r²SCAN+rVV10 predicts that BN (F4̄3m) has a calculated E_gap of 4.93 eV. Measurements on it find a band gap of 6.4 eV (zincblende, 300 K, indirect).

PBEsol predicts that AuIn₂ (Fm3̄m) (uniaxial strain ε = -1% along [110]) has a volume per atom of 23.2 A^3/atom. Experiment gives unstrained AuIn2 (Fm-3m) a volume of 22.91 Å³/atom (diffraction).

PET-OMAD-S (machine-learned potential) predicts that body-centered cubic Rb (at a pressure of 4 GPa) has an incompressibility of 14 GPa. As measured, Rb (Im-3m) at ambient pressure has a bulk modulus of 2.61 GPa (isothermal, diamond anvil cell XRD).

r²SCAN gives CMo₂Si (P6̄m2) a calculated E_gap of 0.00 eV.

PBEsol gives HfN (Fm-3m) (on the lattice of HfC) an average nearest-neighbor distance ⟨dNN⟩ of 2.304 Å and an average nearest-neighbor distance at the 6-coordinate N site of 2.304 Å.

PBEsol gives cubic Cl₂Sr (remark: without LO-TO splitting) a highest phonon wavenumber at q = 0 (without LO–TO splitting) of 181 cm^-1.

r²SCAN gives bcc Ba (uniaxial strain ε = -1.2% along [111]) a DOS within ~0.2 eV of EF of 1.236 states/eV per atom, a mean carrier speed at the Fermi energy of 3.964 10⁵ m/s, a directionally averaged bare plasma frequency of 2.894 eV, a Drude ħω_p (ab-plane component) of 2.906 eV, a ħω_p,c of 2.869 eV and a product of resistivity and electron mean free path, averaged over directions of 25.76 10⁻¹⁶ Ω m².

PBEsol predicts that β-cristobalite SiO2 (I-42d) (+3% biaxial strain in the (001) plane) has a Hill shear modulus of 27.77 GPa, an isotropic Young's modulus in the Voigt–Reuss–Hill (VRH) scheme of 58.26 GPa, a second-order elastic constant C11 of 89.19 GPa, a second-order elastic constant C12 of -45.33 GPa and a second-order elastic constant C13 of 10.81 GPa. When unstrained SiO2 (amorphous, fused quartz) is measured, the Young's modulus is 73 GPa. When unstrained SiO2 (amorphous, vitreous silica) is measured, the shear modulus is 31.1 GPa (298 K).

optB88-vdW predicts that B2 RuAl (Pm-3m) has a volume per atom of 13.5 A^3/atom. In the lab, it shows a volume of 13.39 Å³/atom (diffraction).

LDA predicts that rock-salt BrNa (Fm3̄m) (+3% (111) biaxial strain, out-of-plane dimension fixed) has a calculated E_gap of 3.61 eV. In the lab, unstrained BrNa (Fm-3m) shows a band gap of 7.7 eV (single crystal).

PBEsol predicts that CaGe₂Rh₂ (I4/mmm) has a volume per atom of 17.6 A^3/atom.

PBEsol gives cubic CTa (at a pressure of 7.5 GPa) a DOS within ~0.2 eV of EF of 0.304 states/eV per atom, a mean carrier speed at the Fermi energy of 9.810 10⁵ m/s, a Hill shear modulus of 243.8 GPa, an isotropic Young's modulus in the Voigt–Reuss–Hill (VRH) scheme of 601.9 GPa, a second-order elastic constant C11 of 852.2 GPa and a second-order elastic constant C12 of 140.9 GPa. As measured, CTa (B1, Fm-3m) at ambient pressure has a C11 of 595 GPa (single crystal, ultrasonics) and a C12 of 150 GPa (single crystal, neutron data). As measured, CTa (Fm-3m) at ambient pressure has a shear modulus of 216 GPa (room-temperature experiment of Brown et al. 1966) and a Young's modulus of 579 GPa.

PET-OMAD-S (machine-learned potential) predicts that IIn (Cmcm) (remark: without LO-TO splitting) has a highest phonon wavenumber at q = 0 (without LO–TO splitting) of 88 cm^-1.

HSE06@PBE predicts that KSbSn (P6₃mc) has a calculated E_gap of 0.70 eV. Experiment gives KSbSn (P63mc) an optical gap of 0.54 eV (from a Tauc plot for an indirect gap, at an unstated temperature, by diffuse reflectance).

PET-OMAD-S (machine-learned potential) predicts that CuTlTe2 (I-42d) has a wavenumber of the lowest-lying optical phonon at the Brillouin zone centre (negative if imaginary) of 38.08 cm^-1.

PBEsol predicts that Ruddlesden-Popper O₄Sr₂Ti (remark: doubtful) has an effective mass of electrons of 0.59 m_0.

LDA gives L21 Cu₂InZr a calculated E_gap of 0.00 eV.

optB86b-vdW predicts that CsCl-type PdCa (Pm-3m) has an incompressibility of 62 GPa.

SevenNet-0 (machine-learned potential) gives AsBaCu (P6̄m2) a Hill shear modulus of 21.76 GPa, an isotropic Young's modulus in the Voigt–Reuss–Hill (VRH) scheme of 56.85 GPa, a second-order elastic constant C11 of 91.07 GPa, a second-order elastic constant C12 of 42.23 GPa, a second-order elastic constant C13 of 27.42 GPa and a second-order elastic constant C33 of 71.01 GPa.

PET-OMAD-S (machine-learned potential) predicts that 3R-AlCuO₂ has a volume per atom of 9.9 A^3/atom. Experiment gives AlCuO2 (R-3m) a volume of 10.04 Å³/atom (diffraction).

PBEsol predicts that Al₂NbTi (I4̄m2) has a product of resistivity and electron mean free path, averaged over directions of 13.59 10⁻¹⁶ Ω m², an ab-plane ρ × λ of 15.64 10⁻¹⁶ Ω m², a bulk resistivity × MFP, c direction of 10.78 10⁻¹⁶ Ω m² and a Hill-averaged Poisson ratio of 0.285.

PBEsol gives cubic Li₂S an incompressibility of 42 GPa. In experiments on Li2S (Fm-3m), the bulk modulus is 52 GPa.

PBEsol predicts that Al₃Ti (P4/mmm) has a density of 3.317 g/cm3, an average nearest-neighbor distance ⟨dNN⟩ of 2.772 Å, a unit-cell parameter a of 2.772 Å, a cell parameter along the c axis of 8.388 Å and an average nearest-neighbor distance at the 12-coordinate Ti site of 2.803 Å. Experimentally, Al3Ti (I4/mmm) has a density of 3.35 g/cm³.

GFN1-xTB (tight binding) gives B₂NP (Amm2) an elastic-constant Debye temperature TD of 822.3 K.

vdW-DF-cx predicts that RhS2 (P42/mnm) has a volume per atom of 17.4 A^3/atom. As measured, RhS2 (Pa-3) has a volume of 14.40 Å³/atom (diffraction).

PBEsol gives BrNaO₃ (R3m) a calculated direct band gap of 3.296 eV.

WC predicts that B1 ClLi has an effective mass of electrons of 0.46 m_0.

LDA gives ZrVN2 (R-3m) a wavenumber of the lowest-lying optical phonon at the Brillouin zone centre (negative if imaginary) of 169.6 cm^-1.

PET-OMAD-S (machine-learned potential) gives NbP (I41md) a volume per atom of 15.6 A^3/atom.

HSE06 predicts that fluorite-type O₂Sn has a calculated E_gap of 1.54 eV. In experiments on O2Sn (rutile, P42/mnm), the band gap is 3.7 eV (0 K).

MEAM (force field) predicts that alpha-Ca has a volume per atom of 43.4 A^3/atom. In experiments on it, the volume is 43.63 Å³/atom (299 K, diffraction).

PET-OMAD-S (machine-learned potential) predicts that GaN₃Sc₂ (I4/mmm) has a volume per atom of 10.7 A^3/atom.